Simulation summary

Formula, Symmetry, Case, Method, Result, lab value
ordered Ge₀.₁₂₅Si₀.₈₇₅, #160, -, PBEsol, electron effective mass 0.26 m₀, -
O3 Sn1 Sr1, #127, -, PBEsol, theoretical band-gap energy 1.2 eV, "O3 Sn1 Sr1 (perovskite, Pnma): optical gap 4.06 eV"
Al2 O8 Ta1 V1, #8, constrained to the Al₂TaNbO₈ lattice, r2SCAN+rVV10, theoretical band-gap energy 2.5 eV, -
Cd4HgSe5, P3m1, -1.2% biaxial strain in the (0001) plane, r²SCAN, E(ε) − E(0) 2.437 meV atom⁻¹; average in-plane stress (tensile positive) -1.000 GPa, -
alpha-PbO2, Pbcn, +2% biaxial strain in the (100) plane, PET-OMAD-S+D3(BJ) (machine-learned potential), average volume per atom 14 Å³/atom, unstrained PbO2 (Pbcn): volume 13.49 Å³/atom (diffraction)
Hf1 O6 Sn1 Sr2, #83, -, HSE06@PBE, theoretical direct band gap 5.751 eV, -
TiWO5, I4mm, -, r²SCAN, theoretical band-gap energy 1.1 eV, -
Al3 N1 O3, #166, -, PET-OMat-S+D3(BJ) (machine-learned potential), average volume per atom 9 Å³/atom, -
Hf2 S6 Zr1, #12, -3% (001) biaxial strain, PET-OMat-S+D3(BJ) (machine-learned potential), E(ε) − E(0) 13.82 meV atom⁻¹; average in-plane stress (tensile positive) -3.652 GPa, -
ordered Ge₀.₇₅Si₀.₂₅O₂, #65, +2% (001) biaxial strain, PBEsol, E(ε) − E(0) 7.888 meV atom⁻¹; average in-plane stress (tensile positive) 7.022 GPa, -
ordered Cd₀.₇₅Hg₀.₂₅S, #65, -, PBEsol, average volume per atom 20 Å³/atom, -
Sr2ZrNbO6, P4/mmm, -, PBEsol, formation energy -3.1 eV atom⁻¹, -
Ba2 O6 Sc1 Ta1, #25, -1% (010) biaxial strain, PBEsol, average volume per atom 14 Å³/atom, -
B1 RbF, -, -, SCAN, average volume per atom 22 Å³/atom, volume 22.43 Å³/atom (diffraction)
Li2PdIn, F-43m, -, PBE, unit cell dimension a 6.408 angstrom; density 5.935 g/cc; mean distance to the closest neighbouring atom 2.775 angstrom; shortest Pd–X distance (X in the first shell) 2.775 angstrom; distance from Pd to its farthest first-shell neighbor 2.775 angstrom, -
C1 Si3, #42, -, PBE, formation energy 0.2 eV atom⁻¹, -